We ran DFT (r2SCAN) on the (11-20) surface of ZrNiGe in P63mc (6.1 Å film) and found that its surface energy γ is 2.3 J/m2.

We ran rVV10 on Cd on the Ti site (Cd_Ti) in Ti2WMoSe8 in #44 (sublattice concentration 1/4) and found that its D(E) averaged from about 0.4 eV below to about 0.4 eV above EF is 0.321 states/eV per atom.

We ran DFT (r2SCAN) on LaY2Ni4Zn2 in #12 and found that its a-axis lattice constant is 9.740 Å, its b is 4.148 Å and its unit cell dimension c is 8.137 Å.

When the (001) surface of rock-salt AgF in Fm-3m (4.9 Å film) is calculated with DFT (r2SCAN), the valence band maximum below the vacuum level is 6.0 eV.

When Sc3AsSe2 in C2/m is calculated with DFT-PBEsol, the Debye temperature from elastic wave velocities is 388.0 K.

When the (100) surface of gadolinium cuprate (Gd2CuO4) in #139 (3.9 Å thin film) is calculated with MACE-MPA-0 (machine-learned potential), the surface energy γ is 1.0 J/m2.

When yttrium niobate (YNbO4) in #13 is calculated with hybrid DFT (HSE06), the computed electronic band gap is 5.1 eV. In experiments on YNbO4 (C2/c), the optical gap is 4.4 eV (luminescence excitation spectrum).

We ran DFT-PBEsol on Mg2Cd3SeSTe3 in #20 and found that its electron band mass is 0.13 m_0.

When Ge on the Sn site (Ge_Sn) in AuAgSn4 in #12 (sublattice concentration 1/16) is calculated with DFT (r2SCAN), the D(E) averaged from about 0.4 eV below to about 0.4 eV above EF is 0.393 states/eV per atom.

We ran DFT (r2SCAN) on the (110) surface of TiVAl2 in #123 (9.6 Å thin film) and found that its workfunction is 4.1 eV.

We ran HSE12s on the (100) surface of Y4BiTe3 in #139 (6.1 Å thin film) and found that its computed electronic band gap is 0.0 eV.

When the (110) surface of Sr2Sn2Bi in #65 (13.1 Å thin film) is calculated with hybrid DFT (HSE06) (remark: doubtful: it includes the strain energy of another functional's geometry), the surface energy γ is 0.5 J/m2.

When Pb6HfO8 in #225 is calculated with DFT (r2SCAN), the electron band mass is 0.09 m_0.

We ran DFT-PBEsol on Mg5ZnGa4 in #123 and found that its volume is 18 A^3/atom.

When TbC3O6H3 in #160 is calculated with DFT-PBEsol, the a-axis lattice constant is 10.39 Å and the unit cell dimension c is 3.945 Å. When TbC3O6H3 (R3m) is measured, a = 10.436, c = 3.969 Å (powder X-ray diffraction).

When the (101) surface of La4PdNi in #124 (7.1 Å thin film) is calculated with DFT (r2SCAN) (remark: doubtful: it includes the strain energy of another functional's geometry), the surface energy γ is 0.8 J/m2.